Simulation summary

Compound, Space group, System, Functional, Remark, Result, observed
ordered MgS₀.₅Se₀.₅, R3̄m, "(0001) biaxial strain, ε = -1%", G0W0+BSE, -, refractive index n at 589 nm with electron-hole interaction 2.562, -
Ca₂H₂Se, I4/mmm, -, SCAN, -, formation energy per atom -1.27 eV atom⁻¹, -
NiZn2Si, I4/mmm, on the lattice of NiCu2Si, LDA (VWN), -, electronic DOS in a window of about ±0.2 eV centered on the Fermi energy 0.350 states/eV per atom; average Fermi velocity 6.928 10⁵ m/s; maximum local spin moment 0.000 Bohr magnetons, -
ordered InP₀.₅Sb₀.₅, Cm, -, r²SCAN+D3(BJ), -, formation energy per atom -0.25 eV atom⁻¹, -
ordered CuHgScTe₀.₅S₂.₅, P1, -, PET-OMAD-S (machine-learned potential), without LO-TO splitting, highest-frequency Γ mode without LO–TO splitting 357 cm⁻¹, -
K2O, Pnma, -, DFT-PBEsol, -, m_h* (harmonic average over directions) 3.239 mₑ; Voigt–Reuss–Hill shear modulus 12.78 GPa; Young's modulus E in the Hill approximation 32.96 GPa; Poisson's ratio from the Hill-averaged bulk and shear moduli 0.289; isotropic aggregate V_P 4.046 km/s, -
SiGe, P63mc, +1% biaxial strain in the (10-10) plane, PET-MAD-S 1.6 (machine-learned potential), without LO-TO splitting, highest-frequency Γ mode without LO–TO splitting 405 cm⁻¹, "Si0.5Ge0.5 (diamond-type random alloy, Fd-3m): highest zone-centre phonon = 490 cm⁻¹ (film, 300 K, Raman scattering)"
ordered TaW₀.₅Mo₀.₅C₂, Pmm2, constrained to the Ta₂WMoN₄ lattice, DFT (LDA), -, calculated VBM–CBM gap 0.00 eV, -
Cl₆Cs₂GaLi, P3̄m1, -, DFT-HSE06, -, calculated direct band gap 4.935 eV, -
ordered AlTa₀.₅Nb₀.₅O₄, Immm, -, DFT-r2SCAN, doubtful: the cell and its end members may not have kept one structure, "energy of mixing ΔE_mix (reference states: AlNbO₄ and AlTaO₄, both in space group Cmmm) 0.157 meV/atom", -
magnesium orthogermanate, Imma, at 16 gigapascals, DFT-HSE06, -, calculated direct band gap 5.355 eV, "Mg2GeO4 (spinel, Fd-3m): optical gap = 5.1 eV (film, spectroscopic ellipsometry)"
AsBi₅, Cm, -, HSE06+D3(BJ), -, formation energy per atom 0.08 eV atom⁻¹, -